DFT results

[HSE03] AlCo₂Fe₂ [R3̄m]: magnetic moment per atom = 1.8 μB per atom
[LAK] Br₆HgMn [C2/m]: magnetic moment per atom = 0.4 μB per atom
[MS-PBEl] Mn2CoIn [F-43m] (remark: doubtful): magnetic moment per atom = 0.5 μB per atom; vs experiment: saturation moment per atom = 0.475 μB (polycrystal, 5 K, SQUID)
[DFT (PBEsol)] CsNpAgS3 [Cmcm], +1.2% biaxial strain in the (001) plane: magnetic moment per atom = 0.5 μB per atom
[r²SCAN+rVV10] MnPd₉V₂ [P4/mmm], lattice fixed to that of Nb₂MnPd₉: magnetic moment per atom = 0.6 μB per atom
[HSE06 hybrid DFT] CoCuSe₂ [P4̄m2] (remark: not the ground state): magnetic moment per atom = 0.7 μB per atom
[HSE06 hybrid DFT] Ca₂CoI₆ [P3̄1m], at 1 gigapascals: magnetic moment per atom = 0.3 μB per atom
[PBEsol+SOC] EuGe₃ [P6₃/mmc]: magnetic moment per atom = 1.7 μB per atom
[HSE06 hybrid DFT] CsSe₂V [C2/c], AFM stacking of FM (110) layers: magnetic moment per atom = 0.0 μB per atom
[r²SCAN+rVV10] Mn₆S₄SeTe [Cm] (remark: not the ground state): magnetic moment per atom = 2.5 μB per atom
[r2SCAN meta-GGA] Fe₆GeIn [P4/mmm], lattice fixed to that of Fe₆AlGe: magnetic moment per atom = 1.8 μB per atom
[r2SCAN meta-GGA] AlFeRu₂ [Fm3̄m], two-up, two-down spin sequence: magnetic moment per atom = 0.0 μB per atom
[DFT (PBEsol)] Ni₇Sn [Fm3̄m], at 1.5 gigapascals: magnetic moment per atom = 0.3 μB per atom
[HISS] GeSeU [I4/mmm]: magnetic moment per atom = 0.8 μB per atom
[rev-vdW-DF2] Cr2Se2ClI [Pmm2], +1% biaxial strain in the (001) plane: magnetic moment per atom = 1.0 μB per atom
[HSE06 hybrid DFT] B₂Ni₃Y [P6/mmm], lattice fixed to that of YRh₃B₂: magnetic moment per atom = 0.0 μB per atom